H3Cu2O3Cl (R-3m): theory against experiment

Lattice constant a. Calculations give 6.899 Å with DFT-r2SCAN. Measurements give 6.827 Å (diffraction).

Lattice constant c. Calculations give 13.75 Å with DFT-r2SCAN. Measurements give 14.041 Å (diffraction).

Density. Calculations give 3.753 g/cm³ with DFT-r2SCAN. Measurements give 3.74 g/cm³ (paratacamite).

Volume. Calculations give 11.07 Å³/atom with MACE-MPA-0 (machine-learned potential), 10.34 Å³/atom with DFT-PBEsol, 10.5 Å³/atom with DFT-r2SCAN and 10.83 Å³/atom with SevenNet-l3i5 (machine-learned potential). Experiment gives 10.50 Å³/atom (diffraction).